{"formula": "Fe₆GaGe", "sg": "Fm-3m, no. 225", "xc": "PBEsol", "volume [Å³ per atom]": 11.8}
{"formula": "ordered Cs₀.₅K₀.₅CaSb", "sg": "P4mm, no. 99", "xc": "vdW-DF2", "volume [Å³ per atom]": 43.6}
{"formula": "lonsdaleite germanium", "xc": "LDA", "volume [Å³ per atom]": 22.6, "lab value": "Ge (Fd-3m): volume = 22.64 Å³/atom (298 K, diffraction)"}
{"formula": "ordered Cd₀.₂Zn₀.₈S₀.₂Se₀.₈", "sg": "I-4m2, no. 119", "xc": "HSE06", "volume [Å³ per atom]": 23.6}
{"formula": "Ga₆Te₄SeS", "sg": "Cm, no. 8", "xc": "r2SCAN+D4", "volume [Å³ per atom]": 28.4}
{"formula": "Mn₄Fe₂Pd₂CoNi₃", "sg": "I4mm, no. 107", "xc": "r2SCAN", "volume [Å³ per atom]": 12.9}
{"formula": "Sc₂Fe₃Al", "sg": "P6₃/mmc, no. 194", "xc": "PET-OMat-S (machine-learned potential)", "volume [Å³ per atom]": 14.8}
{"formula": "Ba₂CaAl₂P₄", "sg": "C2/m, no. 12", "xc": "PBEsol", "volume [Å³ per atom]": 24.2}
{"formula": "iron indium selenide (FeIn₂Se₄)", "sg": "I-42m, no. 121", "xc": "PET-OMat-S (machine-learned potential)", "volume [Å³ per atom]": 28.5}
{"formula": "Rh2AgAuP4O16", "sg": "C2/m", "xc": "r2SCAN", "volume [Å³ per atom]": 11.9}
{"formula": "Mn₂Pd₃", "sg": "I4/mmm, no. 139", "xc": "r2SCAN+rVV10", "remark": "not the ground state", "volume [Å³ per atom]": 14.8}
{"formula": "ordered Si₀.₃₇₅Ge₀.₆₂₅O₂", "sg": "P1, no. 1", "xc": "SevenNet-l3i5+D3(BJ) (machine-learned potential)", "volume [Å³ per atom]": 12.7}
{"formula": "LaRhGeO", "sg": "P4/nmm, no. 129", "xc": "MACE-MPA-0 (machine-learned potential)", "volume [Å³ per atom]": 18.3}
{"formula": "ordered Ta₀.₇₅Nb₀.₂₅Se₂", "sg": "P-3m1, no. 164", "xc": "r2SCAN+D3(BJ)", "volume [Å³ per atom]": 22.0}
{"formula": "ZrTiFe2", "sg": "P4/mmm", "xc": "EAM (force field)", "volume [Å³ per atom]": 14.8}
{"formula": "Ta₄GaGeC₂", "sg": "Amm2, no. 38", "xc": "r2SCAN", "volume [Å³ per atom]": 14.2}
{"formula": "ordered Cs₀.₅Rb₀.₅LaO₂", "sg": "P-6m2, no. 187", "xc": "r2SCAN+D4", "volume [Å³ per atom]": 20.3}
{"formula": "La2Ru2GeSi", "sg": "P4mm", "xc": "PBEsol", "volume [Å³ per atom]": 21.1}
{"formula": "In₂GaTe₂Se", "sg": "I4mm, no. 107", "xc": "r2SCAN", "volume [Å³ per atom]": 27.1}
{"formula": "AsP", "sg": "R-3m, no. 166", "xc": "BEEF-vdW", "volume [Å³ per atom]": 21.9}
{"formula": "ordered Cs₀.₇₅K₀.₂₅HfTe₂", "sg": "R3m, no. 160", "xc": "r2SCAN", "volume [Å³ per atom]": 33.7}
{"formula": "Ca₈CuNi₃", "sg": "Pm, no. 6", "xc": "PBEsol", "volume [Å³ per atom]": 28.0}
{"formula": "TiPd₂Zn₃", "sg": "P4mm, no. 99", "xc": "MACE-MPA-0 (machine-learned potential)", "volume [Å³ per atom]": 15.0}
{"formula": "ordered InAs₀.₅Sb₀.₅", "sg": "C2/m, no. 12", "xc": "r2SCAN", "volume [Å³ per atom]": 25.6}